We ran PBEsol on CaMgZn₂Se₄ (Imm2) and found that its E_f is -0.98 eV per atom. When C₆N₆O₃ (P2₁) is calculated with r2SCAN+D3(BJ), the volume is 12.9 Å^3/atom. We ran r2SCAN+rVV10 on Mo4SeTe7 (P3m1) (-2.4% biaxial strain in the (0001) plane) (remark: doubtful: two programs disagree under rev-vdW-DF2) and found that its mh* (harmonic average over directions) is 1.070 m_0. When Ni₃GeSe₄ (Pmm2) is calculated with MACE-MPA-0 (machine-learned potential), the configurational energy (I4̄2m ordering taken as zero) is 23.66 meV atom⁻¹. When CO₂ phase III (at p = 6 GPa) is calculated with rev-vdW-DF2 (remark: without LO-TO splitting), the highest optical phonon frequency at Γ is 2374 cm^-1. Experimentally, CO2 (alpha-CO2 (cubic), Pa-3) has a highest zone-centre phonon of 2344 cm⁻¹ (film, 65 K, infrared transmission spectroscopy). When KLiCrO₄ (I4̄) (ε_biax = +1% in the (001) plane) is calculated with vdW-DF-C09 (remark: doubtful), the mh* (harmonic average over directions) is 5.958 m_0. We ran PET-OMAD-S (machine-learned potential) on VRh₈ (I4/mmm) and found that its lowest optical phonon frequency at Γ (imaginary shown as negative) is 140.0 cm^-1. We ran OFR2 on NiRuF₆ (P312) (-3% strain applied along the [11̄00] axis) and found that its calculated band gap is 0.00 eV.